Calculated properties

Crystal, Symmetry, System, Method, Remark, Result, lab value
Li2SiSe3, Imm2, -, PBEsol, doubtful, mean electronic relative permittivity 5.354; long-wavelength refractive index (mean over directions) 2.314, -
Fr4Au4Se3S, "Imm2, no. 44", at 3 gigapascals, PBEsol, -, mean electronic relative permittivity 5.715; long-wavelength refractive index (mean over directions) 2.391, -
SrCa2MgO4, "Cmmm, no. 65", -, LDA, -, mean electronic relative permittivity 3.843; long-wavelength refractive index (mean over directions) 1.960, -
CsRbKIrBr6, "F-43m, no. 216", -, PBEsol, -, mean electronic relative permittivity 3.493; long-wavelength refractive index (mean over directions) 1.869; birefringence (extraordinary less ordinary index) 0.000, -
Rb2NbSeCl5, "I4mm, no. 107", at 6 gigapascals, PBEsol, doubtful, mean electronic relative permittivity 5.132; long-wavelength refractive index (mean over directions) 2.265, -
gamma-Ge3N4, "Fd-3m, no. 227", -, PBEsol, -, mean electronic relative permittivity 6.931; long-wavelength refractive index (mean over directions) 2.633; birefringence (extraordinary less ordinary index) 0.000, refractive index 2.4 (Brillouin scattering combined with laser ultrasonics)
Ga2Te2Se, "I41md, no. 109", -, PBEsol, doubtful, mean electronic relative permittivity 7.663; long-wavelength refractive index (mean over directions) 2.768, -
Li2Al2Se3Te, "C2, no. 5", -, r2SCAN+D3(BJ)-ATM, -, mean electronic relative permittivity 4.865; long-wavelength refractive index (mean over directions) 2.206, -
Al4GeSiO10, Amm2, -, r2SCAN+D3(BJ), -, mean electronic relative permittivity 3.060; long-wavelength refractive index (mean over directions) 1.749, -
SrAgAsO4, "Cmcm, no. 63", -, r2SCAN, -, mean electronic relative permittivity 3.405; long-wavelength refractive index (mean over directions) 1.845, -
Ag2ZnSiS4, I-42m, -, PBEsol, doubtful, mean electronic relative permittivity 6.940; long-wavelength refractive index (mean over directions) 2.635, -
BaSrHfPtO6, Cm, -, r2SCAN, -, mean electronic relative permittivity 5.227; long-wavelength refractive index (mean over directions) 2.286, -
Sr2SiGeN4, I-4, -, r2SCAN+D3(BJ), -, mean electronic relative permittivity 4.984; long-wavelength refractive index (mean over directions) 2.232; birefringence (extraordinary less ordinary index) -0.092, -
NaMgSb, "F-43m, no. 216", -, PBEsol, doubtful, mean electronic relative permittivity 9.619; long-wavelength refractive index (mean over directions) 3.102, -
BaSrBiF, P4/nmm, -, r2SCAN, doubtful, mean electronic relative permittivity 6.511; long-wavelength refractive index (mean over directions) 2.552, -
CdS, "R3m, no. 160", -, PBEsol, doubtful, mean electronic relative permittivity 6.343; long-wavelength refractive index (mean over directions) 2.518, "CdS (P63mc): refractive index 2.5 (average index); CdS (wurtzite, P63mc): electronic permittivity 5.2 (298 K)"
Sr2Ag2AsPO8, "Amm2, no. 38", -, SOGGA11, -, mean electronic relative permittivity 3.212; long-wavelength refractive index (mean over directions) 1.792, -
Ba2Ag2S2Se, "C2/m, no. 12", -, PBEsol, doubtful, mean electronic relative permittivity 7.297; long-wavelength refractive index (mean over directions) 2.701, -
Mg2Hg2ZnS5, "Cm, no. 8", -, PBEsol, doubtful, mean electronic relative permittivity 6.372; long-wavelength refractive index (mean over directions) 2.524, -
BiCuO2, "P63/mmc, no. 194", -, HLE16, -, mean electronic relative permittivity 4.770; long-wavelength refractive index (mean over directions) 2.184, -
SnSi3O8, "P1, no. 1", -, PBEsol, -, mean electronic relative permittivity 2.342; long-wavelength refractive index (mean over directions) 1.530, -
Zn4S2SeTe, Pm, -, r2SCAN, -, mean electronic relative permittivity 6.256; long-wavelength refractive index (mean over directions) 2.501, -
Rb2PdF2I2, "Pmm2, no. 25", -, HLE16, doubtful, mean electronic relative permittivity 2.926; long-wavelength refractive index (mean over directions) 1.710, -
Cu3PS4, Pmn21, +0.8% biaxial strain in the (001) plane, PBEsol, doubtful, mean electronic relative permittivity 10.28; long-wavelength refractive index (mean over directions) 3.206, -